Computed values

1. Al₅InN₆ (P31m), in the GaAl₅N₆ lattice: DD-RSH-CAM calculated band gap 5.46 eV
2. GdO₄V (P4/nbm), [110] axis strained uniaxially by -2%: PBEsol+U calculated band gap 2.38 eV
3. HfTa2Zr3N6 (P-6m2), on the lattice of HfTa2Nb3N6: optB86b-vdW calculated band gap 0.00 eV
4. stibnite-type Bi₂S₃, [001] axis strained uniaxially by -0.8%: HSE06+D3(BJ) calculated band gap 1.83 eV; vs expt.: unstrained Bi2S3 (Pnma): band gap 1.27 eV
5. ordered Sn₀.₈Ge₀.₂ (I4/m): HSEsol calculated band gap 0.00 eV
6. Ta8Pd (I4/mmm): HSE06 calculated band gap 0.00 eV
7. AuH₅Na₂ (I4mm): HSE06 calculated band gap 1.77 eV
8. BHf₄N (Cmmm): HSE06 calculated band gap 0.00 eV
9. Fe3GaN (Pm-3m): HSE06 (remark: doubtful) calculated band gap 0.28 eV
10. FeNiZr₄ (I422): HSE06 calculated band gap 0.00 eV
11. Mg4TaNbN6 (C2): HISS calculated band gap 2.57 eV
12. Br₃CsPb (R3̄c), under biaxial strain of +1.5% in the (0001) plane: evGW0@r2SCAN calculated band gap 3.35 eV
13. AuNPdSr₂ (P4/mmm): MS-B86bl calculated band gap 0.00 eV
14. AlCaCuY (F4̄3m): PBEsol+SOC calculated band gap 0.00 eV
15. Al₂CS (P4̄m2), P = 4.5 GPa: M11 calculated band gap 5.83 eV
16. AuSb₂Sn (Cmmm): AM05 calculated band gap 0.00 eV
17. AlO₄Ta (Cmmm), in the GaTaO₄ lattice: PBEsol0 calculated band gap 4.15 eV
18. BPt₂ (P6₃/mmc), under +1.12% shear between [0001] and [112̄0]: PBEsol calculated band gap 0.00 eV
19. Ga₂LaMgNi₂ (P3̄m1), P = 6 GPa: HSE06 calculated band gap 0.00 eV
20. AuBi (Cmcm): BEEF-vdW calculated band gap 0.00 eV
21. Ga₄HgP₄Se (R3m), under biaxial strain of +1.5% in the (0001) plane: HSE06 calculated band gap 1.60 eV
22. AgCd₂Zr (P4/mmm): HSE06 calculated band gap 0.00 eV
23. Al₅PtTiW (Pmm2): AM05 calculated band gap 0.00 eV
24. BiIPb₂ (R3̄m): PBEsol calculated band gap 0.00 eV
25. HfSiO4 (I41/a), on the lattice of TiSiO4: mBEEF calculated band gap 5.83 eV; vs expt.: unstrained HfSiO4 (amorphous): band gap 6.0 eV
26. In2Ga2AlAs5 (Imm2), on the lattice of In2Ga2AlSb5: PBEsol calculated band gap 0.00 eV
27. Pd₃Si₂ (R3̄m): MS2 calculated band gap 0.00 eV
28. RbTe (Pbam), on the lattice of CsTe: GLLB-SC calculated band gap 1.94 eV
29. Al₂CuISe₃ (Cm), P = 2 GPa: HSE12s+SOC calculated band gap 2.57 eV
30. LaCuGe2 (R-3m): HSE06 calculated band gap 0.00 eV
31. InN₃Sc₂ (P3̄m1): HSE06 calculated band gap 2.11 eV
32. ordered CuIn₀.₅Ga₀.₅Te₂ (I4̄2m): r2SCAN+D3(BJ)-ATM+SOC (remark: doubtful: the gap is so narrow that the bands may be crossed or inverted) calculated band gap 0.14 eV; vs expt.: CuIn0.5Ga0.5Te2 (alloy, I-42d): band gap 1.27 eV (film, optical absorption)